Computed values

HSE06@PBE run on GaAl4P5(100) surface [#82], 8.7 Å film finished: calculated band gap = 1.31 eV
GGA-PBEsol run on MgZnO2 [#65] finished: calculated band gap = 1.95 eV [experiment: Mg0.5Zn0.5O (alloy): band gap = 4.5 eV (film)]
HSE06 run on HfZrTi2O8 [P2] finished: calculated band gap = 4.30 eV
r²SCAN run on moganite (silica), (001) surface plane, 13.7 Å film finished: calculated band gap = 2.65 eV [experiment: bulk SiO2 (quartz, P3121): band gap = 9.0 eV (approximate)]
HSE06@PBE run on zirconium dioxide (ZrO2) [#137], (101) surface plane, 5.9 Å film finished: calculated band gap = 5.72 eV [experiment: bulk ZrO2 (tetragonal, P42/nmc): band gap = 5.8 eV]
LDA run on Al5P2As2Sb [Imm2], (010) surface, 4.0 Å film finished: calculated band gap = 1.29 eV
r²SCAN+rVV10 run on Zr2Au(100) surface [#139], 8.3 Å film finished: calculated band gap = 0.00 eV
r²SCANh run on InAlSb2 [#115] finished: calculated band gap = 1.22 eV
HSE06 run on cubic K3Sb [Fm-3m], (110) surface, 17.4 Å film (remark: doubtful: the cells may differ in a second way, such as a distortion that only some of them made, so their differences needn't come from the stated change) finished: calculated band gap = 1.02 eV [experiment: K3Sb (cubic, Fm-3m): band gap = 1.4 eV (p-type photocathode)]
LDA+SOC run on CsKGe2I6 [R3m] finished: calculated band gap = 0.83 eV
PBE+D3(BJ) run on In2SbI [#186], two-dimensional (2D) nanosheet, 1 layer finished: calculated band gap = 0.78 eV
RPBE run on Mg3ZnO4 [Cmmm] finished: calculated band gap = 3.25 eV
GGA-PBE run on Al2NP(11-20) surface [#156], 15.7 Å film finished: calculated band gap = 0.53 eV
PBE+D3(BJ) run on beta-germanium nitride finished: calculated band gap = 2.17 eV
LDA run on BN, sheet finished: calculated band gap = 4.61 eV
PBE+D3(BJ) run on PbI2 [P63mc] finished: calculated band gap = 2.19 eV [experiment: band gap = 2.54 eV (4-layer polytype, 1.5 K)]